Simulation summary

Ga3PAs2 [Cm], +1.2% uniaxial strain along [001] / SevenNet-l3i5 (machine-learned potential) / E$_{strain}$ 0.776 meV per atom / uniaxial stress (+ tensile, − compressive) 0.925 GPa
Hf3VN4 [Imm2] / PET-OMat-S (machine-learned potential) / formation energy per atom -1.5 eV per atom
ordered Sc$_{0.8}$In$_{0.2}$N [C2/m], +0.8% biaxial strain in the (001) plane / DFT-PBE / calculated energy gap 0.7 eV
ScIn$_{2}$AlO$_{6}$ [Cm] / MACE-MPA-0 (machine-learned potential) (remark: doubtful: it relaxed to a cell whose proportions differ from the given one's by over 8%) / formation energy per atom -2.4 eV per atom
PdSn [Pnma], -0.5% biaxial strain in the (010) plane / RPBE / calculated energy gap 0.0 eV [experiment: unstrained PdSn (B31, Pnma): band gap 0 eV (a metal, no gap)]
Cs$_{2}$HfTiBr$_{6}$ [P-3m1] / DFT-r2SCAN (remark: doubtful: it includes the strain energy of another functional's geometry) / formation energy per atom -1.7 eV per atom
NaCa$_{2}$Sb$_{3}$O$_{10}$ [P4/mmm] / MACE-MPA-0 (machine-learned potential) / minimum optical phonon frequency ω$_{min}$ at the Γ point (imaginary modes negative) -103.3 cm-1
Sc2MgCdIn2O8 [Pm] / MACE-MPA-0 (machine-learned potential) / bulk elastic modulus 117 GPa
InGa$_{4}$P$_{4}$Sb [R3m], +0.5% uniaxial strain along [0001] / DFT-r2SCAN / E$_{strain}$ 0.253 meV per atom / uniaxial stress (+ tensile, − compressive) 0.729 GPa
LiC [Immm] / GW (G0W0 from PBEsol) / calculated smallest valence-to-conduction band gap at the same k-point 5.564 eV
GeCrTe3, sheet, +0.8% biaxial strain in its plane / DFT (LDA) / ionization energy 5.2 eV
HfZr2NbO8 [P-4m2] / MACE-MPA-0 (machine-learned potential) / formation energy per atom -3.3 eV per atom
InSbSeTe2, sheet, +6% biaxial strain in its plane / DFT-PBE / electron band mass 0.15 m₀
FeNbTe$_{3}$ [P2$_{1}$/m], no spin / DFT-PBE / DOS near E$_{F}$ (about ±0.2 eV) 0.902 states/eV per atom
WNb [Pm-3m], at 8 GPa / PET-MAD-S 1.6 (machine-learned potential) / volume per atom 16 Å³/atom
cubic GeSe / DFT (LDA) / bulk elastic modulus 70 GPa [experiment: GeSe (Pnma): bulk modulus 37.9 GPa]
MnS$_{2}$O$_{6}$ [P2$_{1}$/c] / DFT-r2SCAN / magnetization M 0.0 μB per atom
ZrO2 [P42/nmc], +3% biaxial strain in the (001) plane, other dimensions held / GW (G0W0 from PBEsol) / calculated smallest valence-to-conduction band gap at the same k-point 5.153 eV [experiment: ZrO2 (tetragonal, P42/nmc): smallest direct gap 5.87 eV (film, nanostructure, 5 nm layers in Al2O3 nanolaminate, Al2O3 absorption subtracted, optical transmission and reflection)]
ordered Sc$_{0.6}$Ga$_{0.4}$N [C2/m], on the lattice of Sc3Al2N5 / DFT-PBE / minimum optical phonon frequency ω$_{min}$ at the Γ point (imaginary modes negative) 121.6 cm-1 / average electronic part of the relative permittivity 9.461
TaS$_{2}$, freestanding sheet, +0.8% biaxial strain in its plane / DFT-PBEsol / minimum optical phonon frequency ω$_{min}$ at the Γ point (imaginary modes negative) 222.2 cm-1
MnHg$_{2}$Ga$_{2}$ [Fmmm] / MACE-MPA-0 (machine-learned potential) (remark: not the ground state) / formation energy per atom 0.0 eV per atom
TiGe2O6 [C2] / DFT-PBE / smallest first-neighbour distance of germanium 1.754 Å / longest Ge bond length in the first coordination shell 1.774 Å
InGa$_{2}$Al$_{2}$N$_{5}$ [R3m] / PET-OMat-S (machine-learned potential) / bulk elastic modulus 162 GPa
Ti$_{3}$Hf$_{2}$W$_{3}$Si$_{8}$ [Pmm2] / PET-OMat-S (machine-learned potential) (remark: without LO-TO splitting) / highest phonon wavenumber at q = 0 (without LO–TO splitting) 411 cm-1